Crystal	Symmetry	System	Theory	Remark	Calculated E_g (direct) [eV]	measured
β-Si3N4	P63/m	(0001) facet, 4.4 Å film	HSE06@PBE	-	2.826	bulk Si3N4 (Fd-3m): band gap = 4.85 eV (powder, soft X-ray emission and absorption)
PNbS4	I-4	(100) facet, 5.6 Å film	HSE06	doubtful: the cells may differ in a second way, such as a distortion that only some of them made, so their differences needn't come from the stated change	1.948	-
B1 ZnO	-	(001) facet, 10.7 Å film	HSE06@PBE	-	3.790	bulk ZnO (P63mc): band gap = 3.37 eV (powder, 10 K, photoluminescence)
wurtzite GaN	-	-	HSE06@PBE	-	3.194	band gap = 3.4 eV (2H)
ordered PbS0.8Te0.2	C2/m	(010) facet, 8.6 Å film	HSE06	-	1.944	-
Sc2Ge2S5	P-3m1	-	GLLB-SC	-	1.556	-
In2AlP3	I-4m2	(100) facet, 4.1 Å film	HSE06@PBE	-	2.691	-
ilmenite-type NaNbO3	-	(10-11) facet, 17.9 Å film	r2SCAN	-	4.383	bulk NaNbO3 (Pbcm): smallest direct gap = 4.45 eV (295 K, spectroscopic ellipsometry)